DFT results

According to TPSSh, MgZnHg2Te4 in I-42m (+3% biaxial strain in the (001) plane, other dimensions held) has a calculated bandgap energy of 0.88 eV.
According to DD-RSH-CAM, CH5NO2 in Pc has a calculated bandgap energy of 10.24 eV.
According to vdW-DF-cx, HfAu4Cd in C2/m (on the lattice of HfAu4Zn) has a calculated bandgap energy of 0.00 eV.
At the HSE06 level, MgZnBiSbN4 in Pc (+1% biaxial strain in the (001) plane) shows a calculated bandgap energy of 1.73 eV.
At the PBEsol level, Na2SiS3 in Cmc21 (on the lattice of Ag2SiS3) shows a calculated bandgap energy of 2.93 eV.
At the SCAN level, GaB4Sb3P2 in R3m shows a calculated bandgap energy of 0.00 eV.
According to TM, MgCd2HgS4 in P3m1 has a calculated bandgap energy of 0.97 eV.
At the HSE06 level, Ti3VCrN5 in R3m (-1% biaxial strain in the (0001) plane) shows a calculated bandgap energy of 0.00 eV.
According to SCAN, Sn2Zr2O in P4/mmm has a calculated bandgap energy of 0.00 eV.
At the HSE06 level, K6Na6BiAs3 in Cm (on the lattice of K6Na6BiSb3) shows a calculated bandgap energy of 0.31 eV.
At the rev-vdW-DF2 level, Zr3Se5Te in R3 (-4.5% biaxial strain in the (0001) plane, other dimensions held) shows a calculated bandgap energy of 0.00 eV.
According to vdW-DF3-opt2, 2H-BaNiO3 in P63/mmc has a calculated bandgap energy of 1.12 eV.
At the GW (G₀W₀@r²SCAN) level, Ga2BPAs2 in Imm2 (+3% biaxial strain in the (001) plane, other dimensions held) shows a calculated bandgap energy of 0.99 eV.
At the HSE06 level, Ca2CuF8 in C2/m (+3% biaxial strain in the (010) plane, other dimensions held) shows a calculated bandgap energy of 1.07 eV.
According to HSE06, VAu3 in I4/mmm (remark: not the ground state) has a calculated bandgap energy of 0.00 eV.
At the HSEsol level, GeBi2S2Te2 in Imm2 (at 2 GPa) shows a calculated bandgap energy of 0.00 eV.
According to HSE06, MnRh2In in P4/mmm (+2% biaxial strain in the (001) plane) has a calculated bandgap energy of 0.00 eV.
At the HSE06 level, CrSn2 in P6222 (+1.5% biaxial strain in the (0001) plane) shows a calculated bandgap energy of 0.00 eV.
According to optPBE-vdW, Ti3Co3Cu4 in P3m1 has a calculated bandgap energy of 0.00 eV.
According to HSE06+D3, C5H4F2OS2 in C2/c has a calculated bandgap energy of 4.52 eV.
At the SOGGA level, mitrofanovite Pt3Te4 (at 1 GPa) shows a calculated bandgap energy of 0.00 eV. As measured, Pt3Te4 (trigonal layered mitrofanovite, R-3m) at ambient pressure has a band gap of 0 eV (metallic, no gap).
According to LDA, Ca2Pd3AgGa4 in P-4m2 has a calculated bandgap energy of 0.00 eV.
At the mBEEF level, Li4RhAg3 in R-3m shows a calculated bandgap energy of 0.00 eV.
According to r2SCAN, Zr3Ti2VCu2 in C2 (on the lattice of Zr3Ti2VPd2) has a calculated bandgap energy of 0.00 eV.
At the PBEsol level, PbB2Te4 in I422 shows a calculated bandgap energy of 0.71 eV.
According to r2SCAN, YTiMoIr2 in I-4m2 has a calculated bandgap energy of 0.00 eV.
According to evGW@r²SCAN, W3MoO12 in I4mm (at 9 GPa) has a calculated bandgap energy of 1.49 eV.
According to AM05, ZrSnO4 in I41md has a calculated bandgap energy of 2.15 eV.
At the mBEEF level, VFe3 in I4/mmm (remark: doubtful) shows a calculated bandgap energy of 0.00 eV.
At the HSE06 level, Co5Ni3 in I-4m2 shows a calculated bandgap energy of 0.00 eV.
According to PBEsol+DMFT, RhPt7 in Fm-3m has a calculated bandgap energy of 0.00 eV.
At the HSE12s level, Ag3Ga2 in C2/m shows a calculated bandgap energy of 0.00 eV.